Calculated properties

According to MACE-MPA-0+D3(BJ) (machine-learned potential), ScAlN2 in Pmn21 has a Hill-averaged shear modulus G$_{H}$ of 71.53 GPa and a Young's modulus (Voigt–Reuss–Hill average) of 186.3 GPa. According to GGA-PBEsol, K2Se3 in Cmc21 has a density of 3.588 g/cm^3, an average nearest-neighbor distance of 2.760 Å, a length of lattice vector a of 7.472 Å, a unit-cell edge length b of 10.47 Å, a lattice parameter c of 7.454 Å and an average distance from Se to the nearest atom of 2.419 Å. In experiments on it, the density is 3.31 g/cm³ (directly measured, not X-ray density) and a = 7.692, b = 10.408, c = 7.717 Å (diffraction, on the paper's own axes). According to GGA-PBE, trigonal AlGa$_{5}$As$_{6}$ in P31m has a density of 4.827 g/cm^3, an average nearest-neighbor distance of 2.482 Å, a length of lattice vector a of 7.011 Å, a lattice parameter c of 6.668 Å, a mean Ga–neighbor distance (4 nearest neighbors) of 2.487 Å and a mean Al–neighbor distance (4 nearest neighbors) of 2.480 Å. According to HSE03, rocksalt scandium(III) nitride has a calculated largest E$_{g}$ near the Fermi energy of 0.756 eV and a calculated energy gap between occupied and unoccupied states of 0.756 eV. Experiment gives it a band gap of 0.9 eV. At the GGA-PBEsol level, the trigonal ordered InP$_{0.5}$Sb$_{0.5}$(11$\bar{2}$0) surface in P3m1 (film thickness 6.6 Å) shows a specific surface energy of 0.4 J/m^2. According to GGA-PBEsol, O incorporated on the N sublattice (ON) (next to 3 Ta and 3 W) in trigonal TiTaWN$_{3}$ in P3m1 (1/12 substitution) has a substitutional energy of 0.1 eV. According to GGA-PBE, Ga incorporated on the Ge sublattice (GaGe) (site 1 of 2) in tetragonal HfZrGe$_{2}$O$_{8}$ in I$\bar{4}$ (1/4 substitution) has a maximum site-projected spin moment of 0.097 μB. At the LDA level, the cubic Li$_{2}$AuGa(110) surface in F$\bar{4}$3m (film thickness 6.5 Å) shows a density of electronic states g(E) within roughly 0.2 eV on either side of the Fermi level of 0.383 states/eV per atom.